Computed values

We ran rMS-RPBEl on Cu2 Sn1 in Fd$\bar{3}$m and found that its average volume per atom is 15.3 A^3/atom.

We ran r²SCAN on Ag1 Al1 Zr2 in P4/mmm and found that its average volume per atom is 19.4 A^3/atom.

When Ag1 Hf1 O5 V1 in C2/c is calculated with HISS, the average volume per atom is 14.4 A^3/atom.

When ordered AuTe0.5S0.5 in Cmc21, No. 36 is calculated with PET-MAD-S 1.6 (machine-learned potential), the average volume per atom is 25.5 A^3/atom.

We ran optB86b-vdW on Ca5 Se6 Sr1 in C2/m and found that its average volume per atom is 26.5 A^3/atom.

When Si1 Sr1 Zn3 in I4mm is calculated with PET-MAD-S 1.6 (machine-learned potential), the average volume per atom is 19.1 A^3/atom.

When Mn1 Sn1 in P2$_{1}$3 is calculated with r²SCAN, the average volume per atom is 19.5 A^3/atom.

We ran PBEsol on B3 C1 Lu2 in Imm2 and found that its average volume per atom is 10.2 A^3/atom.

We ran PBEsol on Ag2 Ba1 S4 Si1 in I$\bar{4}$2m and found that its average volume per atom is 22.1 A^3/atom.

We ran r²SCAN+SOC on As1 Bi1 Nb1 Ta1 in Pc and found that its average volume per atom is 20.2 A^3/atom.

We ran MACE-MPA-0 (machine-learned potential) on Ni1 Si3 Sr1 in Fmm2 and found that its average volume per atom is 17.5 A^3/atom.

We ran HSE06 on Al1 As1 C2 Ta4 in P$\bar{6}$m2 and found that its average volume per atom is 14.2 A^3/atom.

Experiment gives Al1 As1 O4 (P3121) a volume of 13.66 Å³/atom (diffraction). When Al1 As1 O4 in Fd$\bar{3}$m is calculated with r²SCAN, the average volume per atom is 10.4 A^3/atom.

We ran HISS on Al2 Nb3 in P4/mbm and found that its average volume per atom is 16.8 A^3/atom.

Measurements on unstrained Nb1 Ni3 (Pmmn) find a volume of 12.44 Å³/atom (diffraction). When Nb1 Ni3 in Pmmn (-2% uniaxial strain along [010]) is calculated with r²SCAN, the average volume per atom is 11.9 A^3/atom.

We ran PBEsol on ordered CaS$_{0.5}$Se$_{0.5}$ in R$\bar{3}$m (+1.5% biaxial strain in the (0001) plane) and found that its average volume per atom is 24.3 A^3/atom.